Simulation summary

Calculations on ordered Sn0.25Si0.75C (No. 156) with HSE06@PBE yield a calculated band gap of 2.0 eV. Calculations on a (010) slab of Ta2NbCN2 (No. 38) (18.5 Å film) with DFT-PBE yield a mean distance to the nearest neighbour of 2.080 Å, a distance between the film's outermost nuclei of 17.54 Å and a shortest distance between two atoms of 1.968 Å. Experimentally, Fe (phase not stated) has a mean surface energy of 2.1 J/m² (generally measured just below melting point). With DFT-PBEsol, we obtain for a (0001) slab of hcp elemental iron (5.7 Å film) (remark: doubtful: it includes the strain energy of another functional's geometry) a surface energy of 3.3 J/m2. Calculations on a neutral missing O atom in Y2BiO2 (No. 139) (25-atom cell, from the pure elements) with r2SCAN+D3(BJ)-ATM (remark: doubtful: it includes the strain energy of another functional's geometry) yield a formation energy of 6.6 eV. In the lab, GeS (Pnma) shows a band gap of 1.6 eV (nanostructure, 60 layers, absorption edge). With r2SCAN+rVV10, we obtain for a freestanding sheet of orthorhombic germanium(II) sulfide (3 layers) a calculated band gap of 1.6 eV. Calculations on a (100) slab of ordered Hf0.5Zr0.5Si (No. 31) (5.6 Å film) with DFT-PBEsol yield a surface energy of 2.1 J/m2. Calculations on the (010) surface of TiGeO4 (Cmmm) (9.6 Å film) with PW91 yield an ionization energy of 7.5 eV. Calculations on K2RbBi (No. 225) with DFT (r2SCAN) yield a volume of 41 Å³/atom. With DFT-PBEsol, we obtain for a freestanding sheet of ordered NbSTe0.75Se0.25 a calculated band gap of 0.0 eV. Calculations on Ti2Ru2IrRhAl2 (No. 107) with PET-MAD-S 1.6 (machine-learned potential) yield a bulk modulus of 190 GPa. With rev-vdW-DF2, we obtain for ordered Hf0.5Ti0.5SnS2.5Se1.5 (No. 6) a density of states within about 0.4 eV of the Fermi level of 0.257 states/eV per atom and an energy of mixing from Ti2Sn2S5Se3 and Hf2Sn2S5Se3 in the Pm structure of -3.174 meV/atom. Calculations on ordered Cs0.5Rb0.5AgF3 (No. 97) with DFT (r2SCAN) yield a formation energy of -2.1 eV/atom. Experiment gives NbSi2 (P6222) a work function of 4.19 eV (298 K). Calculations on a (0001) slab of C40 niobium disilicide (6.6 Å film) with DFT-PBE yield a work function of 3.9 eV. As measured, MoTe2 (2H, P63/mmc) has a band gap of 1.0 eV (indirect, bulk). With HSE06@PBE, we obtain for 3R-MoTe2 (R3m) a calculated band gap of 1.1 eV. With SevenNet-l3i5 (machine-learned potential), we obtain for a neutral O vacancy (site 2 of 3) in TaNb3O8 (Cmmm) (24-atom cell, from the pure elements) a formation energy of 4.8 eV. Calculations on a (10-11) slab of CaMg2Sb2 (No. 164) (10.6 Å film) with DFT-PBE yield an ionization energy of 5.0 eV. With rVV10, we obtain for a neutral Ar interstitial in VOCl (Pmmn) (under +1.5% of biaxial strain in the (001) plane, 24-atom cell) a calculated gap between filled and empty levels of 0.000 eV. With MACE-MPA-0 (machine-learned potential), we obtain for an In-on-Ge substitution in GeSiCSn (No. 186) (1 in 8) a substitution energy of 0.9 eV. Calculations on ordered K0.5Na0.5I (No. 166) with DFT-PBEsol yield a lattice constant a of 4.714 Å, a lattice constant c of 23.40 Å, a density of 3.495 g/cm³, a mean distance to the nearest neighbour of 3.296 Å and a shortest distance between two atoms of 3.241 Å. With DFT-PBE, we obtain for a neutral F vacancy (1-fold site) in CsTlSnF6 (P3m1) (27-atom cell) a mean outward shift of the defect site's first shell of neighbours of -0.266 Å and a largest shift of a host atom of 0.761 Å. Calculations on PdNi7Ge4Si4 (No. 6) with MACE-MPA-0 (machine-learned potential) yield a bulk modulus of 144 GPa. With SevenNet-0 (machine-learned potential), we obtain for a Cl-on-O substitution in tetragonal germanium(IV) oxide (1 in 16) (remark: doubtful: it relaxed to a cell whose proportions differ from the given one's by over 8%) a substitution energy of 4.0 eV. Calculations on a (11-20) slab of ordered Sc0.5Al0.5N (No. 156) (10.0 Å film) with DFT (r2SCAN) yield an electron affinity of 1.8 eV. Calculations on Ag substituting for Co in FeCoPtNi (Pmmm) (1 in 8) with DFT-PBEsol yield a density of states within about 0.4 eV of the Fermi level of 0.807 states/eV per atom, a spin polarisation near the Fermi level of -42.15 %, a net spin moment of the cell of 43.36 μB and a largest spin moment on one atom of 2.902 μB.